Computed values

According to GFN1-xTB (tight binding), AlB3N4 (No. 156) (+1% biaxial strain in the (11-20) plane) has a hole mass (harmonic mean over directions) of 2.381 m_e, an energy relative to the unstrained cell of 2.846 meV/atom and a mean in-plane stress, positive in tension of 6.195 GPa.

According to PET-OMAD-S (machine-learned potential), ZrMoN2 (No. 164) (-1.5% biaxial strain in the (0001) plane) has an energy relative to the unstrained cell of 7.724 meV/atom and a mean in-plane stress, positive in tension of -7.833 GPa.

At the DFT-PBE level, ZnSiN2 (No. 160) (-1% biaxial strain in the (0001) plane) shows a lattice constant a of 3.055 Å, a lattice constant c of 15.77 Å, a density of 4.750 g/cm³, a mean distance to the nearest neighbour of 1.784 Å, a shortest distance from Zn to its first shell of neighbours of 1.946 Å and a longest distance from Zn to its first shell of neighbours of 2.129 Å.

According to DFT (LDA), ScAlN2 (No. 227) has a formation energy of -1.90 eV/atom.

According to DFT-PBEsol, zinc blende ZnO has a calculated band gap of 0.66 eV. As measured, it has a band gap of 3.27 eV (zinc blende).

According to LDA+U, KAuRe2O8 (No. 82) has an electron effective mass of 0.64 m_e.

According to vdW-DF-cx, Ba3SiSe (No. 156) (on the lattice of Sr3SiSe) has a calculated band gap of 0.30 eV.

According to DFT-PBE, 14H-SiC has a static dielectric constant of 10.5. When SiC (wurtzite, P63mc) is measured, the static permittivity is 10 (298 K).

According to PET-OMat-S (machine-learned potential), Sr2TiFeO6 (No. 123) has a volume of 12.1 Å³/atom.

According to LAK, Ta (Im-3m) has a density of states within about 0.2 eV of the Fermi level of 1.251 states/eV per atom and a mean Fermi velocity of 5.824 10⁵ m/s.

At the DFT-PBE level, Fe3Pt2Pd3 (No. 115) shows a density of states within about 0.2 eV of the Fermi level of 0.886 states/eV per atom, a spin polarisation near the Fermi level of -57.41 % and a largest spin moment on one atom of 3.076 μB.

At the DFT (LDA) level, VCr3Si4 (No. 146) (+2.4% biaxial strain in the (0001) plane, other dimensions held) shows a density of states within about 0.2 eV of the Fermi level of 0.933 states/eV per atom, an energy relative to the unstrained cell of 21.00 meV/atom and a mean in-plane stress, positive in tension of 11.07 GPa.

According to PBE+D3(BJ), InAuO (No. 67) has a calculated band gap of 0.00 eV.

At the PET-MAD-S 1.6 (machine-learned potential) level, Pb5CdTe6 (No. 12) (+1.5% uniaxial strain along [010]) shows a volume of 34.1 Å³/atom.

According to PBEsol+D3, CdHg2Se3 (No. 8) has a volume of 28.1 Å³/atom.

At the DFT-PBE level, PtAl4 (No. 68) (remark: doubtful: the k-mesh, or the interpolation on it, may be too coarse) shows a density of states within about 0.2 eV of the Fermi level of 0.382 states/eV per atom.

At the DFT-PBE level, Hf2Zr2NbN5 (R3m) shows a formation energy of -1.55 eV/atom.

At the PET-OMAD-S (machine-learned potential) level, TaVO5 (Pm) shows a volume of 12.4 Å³/atom. As measured, TaVO5 (Pnma) has a volume of 16.19 Å³/atom (diffraction).

At the PET-OMat-S (machine-learned potential) level, Rb4CuPBr3 (No. 187) (remark: without LO-TO splitting) shows a highest zone-center phonon of 507 cm-1.

At the DFT-r2SCAN level, Ge3Si (No. 156) (+1.5% biaxial strain in the (0001) plane, other dimensions held) shows a lowest optical phonon at the zone centre (negative if imaginary) of 57.12 cm⁻¹.

At the DFT-PBE level, a 2D slab of WSe2 (+3% biaxial strain in its plane) shows a mean distance to the nearest neighbour of 2.571 Å, a height between the outermost atoms of 3.290 Å, a shortest distance from Se to its first shell of neighbours of 2.571 Å and a longest distance from Se to its first shell of neighbours of 2.571 Å.

According to optB88-vdW, SiGe (No. 8) (remark: doubtful: it includes the strain energy of another functional's geometry) has an energy relative to the Pmma order of 0.899 meV/atom.

According to r²SCAN+D3(BJ), In2SeS (R3m) has a formation energy of -0.70 eV/atom.

At the GW (G0W0 from PBE) level, BiTeCl (P63mc) shows a calculated smallest direct gap of 1.853 eV. Measurements on it find a band gap of 0.7 eV (polar hexagonal layered, optical spectroscopy).

According to HSE06@PBE, Al2SeS (No. 187) (+2.4% biaxial strain in the (0001) plane, other dimensions held) has a calculated smallest direct gap of 2.776 eV.

At the DFT-r2SCAN level, half-Heusler NbCoSb shows a volume of 17.4 Å³/atom.

At the DFT-PBE level, GeSnBr2I2 (No. 160) shows a hole mass (harmonic mean over directions) of 2.009 m_e.

At the MACE-MPA-0 (machine-learned potential) level, PtSSe (No. 164) (P-3m1 order with 12% unlike pairs) (remark: doubtful: it includes the strain energy of another functional's geometry) shows a formation energy of -0.29 eV/atom.

According to DFT-PBE, Pb2HfNbO6 (No. 123) (+2.25% biaxial strain in the (100) plane, other dimensions held) has an energy relative to the unstrained cell of 16.93 meV/atom and a mean in-plane stress, positive in tension of 8.084 GPa.

According to GFN1-xTB (tight binding), AlB4N4P (No. 160) (+1.5% biaxial strain in the (0001) plane) has an energy relative to the unstrained cell of 4.928 meV/atom and a mean in-plane stress, positive in tension of 6.614 GPa.

According to DFT-PBE, CrVS4 (No. 10) (+2% biaxial strain in the (001) plane) has a density of states within about 0.2 eV of the Fermi level of 0.627 states/eV per atom, a spin polarisation near the Fermi level of -5.82 % and a largest spin moment on one atom of 2.541 μB.

At the DFT-PBE level, YInN2 (No. 166) (on the lattice of ScInN2) shows a shear modulus (Hill average) of 121.0 GPa, a Young's modulus (Hill average) of 314.5 GPa, an elastic constant C11 of 452.8 GPa, an elastic constant C12 of 181.5 GPa and an elastic constant C13 of 172.2 GPa.